Compound; Symmetry; measured; Functional; Remark; Volume [Å³/atom]
Fe2B2O5; No. 2; -; revPBE+D3; D3 may have made this false; 9.8
CaBi2; Cmcm; volume 30.82 Å³/atom (diffraction); optB86b-vdW; -; 30.4
Na2In2GeSe6; No. 9; volume 28.33 Å³/atom (293 K, diffraction); revTPSS; -; 29.6
NaI; Fm-3m; volume 33.90 Å³/atom (diffraction); LAK; -; 33.9
TlInP2Se6; No. 2; volume 26.06 Å³/atom (175 K, diffraction); r2SCAN+rVV10; -; 26.6
C15 Laves phase TaV2; -; volume 15.29 Å³/atom (diffraction); r2SCAN; -; 14.9
Ag7PbP3S12; No. 14; volume 21.37 Å³/atom (293 K, diffraction); revTPSS; it relaxed far from the starting structure; 21.3
cubic Mg2Ge; -; -; LDA; -; 20.7
antifluorite Rb2S; -; volume 37.31 Å³/atom (diffraction); LDA; -; 35.5
Na2O2; No. 189; volume 12.48 Å³/atom (diffraction); optB88-vdW; -; 12.4
Ni3Ti-type ZrPd3; -; volume 15.74 Å³/atom (diffraction); OFR2; -; 15.8
cubic Si3N4; -; Si3N4 (P63/m): volume 10.40 Å³/atom (295 K, diffraction); r2SCAN; -; 8.2